crystal & space group & method & result & experimental value \\
\hline
B1 RbI & - & BEEF-vdW & longitudinal speed of sound 2.27 km/s; transverse speed of sound 1.27 km/s; Debye temperature 107 K & longitudinal speed of sound = 2.245 km/s (298 K), transverse speed of sound = 1.2 km/s (at 298 K), Debye temperature = 102 K (from elastic constants) \\
orthorhombic Ag2SO4 & Fddd & HSE06 & lattice constant a 5.815 Å; lattice constant b 10.936 Å; lattice constant c 12.512 Å & a = 5.82 Å (oF56, on the paper's own axes) \\
NiAs-type PbPt & - & vdW-DF3-opt2 & lattice constant a 4.342 Å; lattice constant c 5.527 Å & a = 4.258, c = 5.467 Å (anti-NiAs type, 298 K) \\
L12 Mn3Ir & Pm-3m & PBEsol & magnetic moment 0.28 μB/atom & - \\
η-Sn4Au & Ccce, no. 68 & LAK & volume 28.1 Å³/atom & Sn4Au (Aea2): volume = 24.84 Å³/atom (diffraction) \\
α-PtZr & - & r2SCAN+rVV10 & cohesive energy 7.24 eV per atom & - \\
SrB4O7 & Pmn21 & RPBE & lattice constant a 10.936 Å; lattice constant b 4.512 Å; lattice constant c 4.322 Å & a = 10.706, b = 4.431, c = 4.237 Å (diffraction, on the paper's own axes) \\
Ag2VI3O11 & Pbca & r2SCANh & theoretical least direct gap 2.02 eV & - \\